First-principles data

1. high quartz (silicon(IV) oxide): HSE06+D3(BJ)-ATM theoretical VBM–CBM gap 7.5 eV [experimental value: SiO2 (amorphous, fused silica): band gap = 9.0 eV (298 K)]
2. KNaVF6 (F-43m), +1% biaxial strain in the (001) plane: MACE-MPA-0 (machine-learned potential) volume 17 Å³/atom
3. V2Ti2HfN5 (R-3m, #166): r2SCAN volume 10 Å³/atom
4. AlNb6SiC4 (P-6m2, #187): PET-MAD-S 1.6 (machine-learned potential) (remark: without LO-TO splitting) highest-frequency Γ mode without LO–TO splitting 580 cm^-1
5. Cd4PbSe5 (Imm2, #44): LDA directionally averaged hole effective mass (harmonic mean) 2.585 m_0
6. InVO4 (Cmmm): r2SCAN volume 11 Å³/atom [experimental value: InVO4 (Cmcm): volume = 13.53 Å³/atom (diffraction)]
7. chalcopyrite CGSe (I-42d, #122), (001) biaxial strain, ε = +1%: MACE-MPA-0 (machine-learned potential) volume 23 Å³/atom [experimental value: unstrained CuGaSe2 (I-42d): volume = 21.76 Å³/atom (293 K, diffraction)]
8. As3N5 (Imm2, #44), (100) biaxial strain, ε_∥ = +2.4%, ε_⊥ = 0: PBEsol+D3(BJ) electron band mass 0.29 m_0
9. TiVSi2 (Pmm2): MACE-MPA-0 (machine-learned potential) (remark: without LO-TO splitting) highest-frequency Γ mode without LO–TO splitting 381 cm^-1
10. ZnMgSiO4 (Imma, #74): PW91 electron band mass 0.34 m_0
11. AlB2N3 (Cm, #8), at 4 GPa: HSE06@PBE theoretical smallest direct gap 4.361 eV
12. ZrTiSeS3O2, sheet: LDA electron band mass 0.54 m_0